WC gives Ge2MgSSe2 (space group P-3m1, trigonal) a hole effective mass m_h* harmonically averaged over directions of 0.199 m₀. DFT-PBEsol gives MnPt5Zn4 (space group P4/mmm, tetragonal) a total magnetic moment per atom of 0.43 μB per atom. DFT-r2SCAN gives Y3Co2Zn (space group P4/mmm) a volume per atom of 20.7 Å³/atom. DFT-PBEsol predicts that Fr3KBr4 (space group Cmmm, orthorhombic) (+3% uniaxial strain along [010]) has a conduction-band effective mass of 0.34 m₀. DFT-PBEsol gives KCu4S3 (space group P4/mmm, tetragonal) a volume per atom of 16.7 Å³/atom. r2SCANh predicts that RbLiSiF6 (space group P312, trigonal) has a theoretical bandgap energy of 9.01 eV. DFT-r2SCAN gives Cd3HfSe2Br6 (space group P21/c) (remark: doubtful) a conduction-band effective mass of 0.86 m₀. DFT-HSE06 gives TiRuPtZn (space group F-43m, cubic) a N(E) within ~0.4 eV of E_F of 0.103 states/eV per atom. DFT-HSE06 gives Ti3Nb2V2 (space group C2/m, monoclinic) a volume per atom of 16.2 Å³/atom. DFT (LDA) predicts that PdAuAg2Sn6 (space group P2, monoclinic) (remark: doubtful: it includes the strain energy of another functional's geometry) has a formation energy per atom of -0.04 eV atom⁻¹. MACE-MPA-0 (machine-learned potential) predicts that CaMgCu2P2 (space group P-3m1, trigonal) has a minimum optical phonon frequency ω_min at the Γ point (imaginary modes negative) of 84.64 cm^-1. r2SCAN-L gives C4H12F2CuN20 (space group P4nc, tetragonal) a total magnetic moment per atom of 0.03 μB per atom. DFT (LDA) predicts that NiSi (space group Pmmn, orthorhombic) (+3.38% shear strain between [001] and [010]) has a N(E) within ~0.2 eV of E_F of 0.281 states/eV per atom and an avg. Fermi velocity v_F of 5.859 10⁵ m/s. DFT-PBEsol gives MnFe (space group Pmma, orthorhombic) a cell parameter a of 3.881 Å, a lattice parameter b of 2.443 Å, a c-axis lattice parameter of 4.234 Å, a ρ of 9.165 g/cm^3 and a mean NN distance of 2.396 Å. DFT-r2SCAN gives Ru2As3P (space group Pm, monoclinic) (-2.4% biaxial strain in the (001) plane) a theoretical E_g (direct) of 1.041 eV. r2SCAN+rVV10 predicts that TiCl2 (space group Fmm2, orthorhombic) (+0.5% biaxial strain in the (010) plane) has an E(ε) − E(0) of 0.384 meV per atom and an average in-plane stress (σ_xx + σ_yy)/2 (tensile > 0) of 0.869 GPa. When GeO2 (P42/mnm) is measured, the volume is 9.22 Å³/atom (diffraction). DFT (LDA) predicts that α-cristobalite GeO2 (space group P41212) has a volume per atom of 13.6 Å³/atom. DFT-PBEsol predicts that NiVO4 (space group C2/m) (remark: doubtful) has a volume per atom of 10.7 Å³/atom. rev-vdW-DF2 predicts that MnV2O2F8 (space group C2/m, monoclinic) (at 1 GPa) has a largest on-site spin moment of 4.354 Bohr magnetons. mTASK gives TeSe3O (space group P1) (+4.5% uniaxial strain along [010], other dimensions held) a hole effective mass m_h* harmonically averaged over directions of 0.908 m₀. Measurements on unstrained AlAs (F-43m) find a band gap of 2.23 eV. DFT-r2SCAN predicts that NiAs-type AlAs (space group P63/mmc, hexagonal) (-1% uniaxial strain along [0001]) has a theoretical bandgap energy of 0.00 eV. DFT-PBEsol gives Co3Pt5 (space group P4/mmm, tetragonal) a ρ of 17.76 g/cm^3, a mean NN distance of 2.596 Å, a cell parameter a of 2.690 Å and a mean bond length between the Pt site and its 12 nearest neighbours of 2.695 Å. DFT-PBEsol gives Ba2Ga3Al4Ge (space group P-4m2, tetragonal) a B_0 of 57 GPa. DFT-PBEsol gives Pt6PbAl (space group P4/mmm, tetragonal) (remark: without LO-TO splitting) a maximum zone-center phonon frequency (no LO-TO splitting) of 258 cm^-1.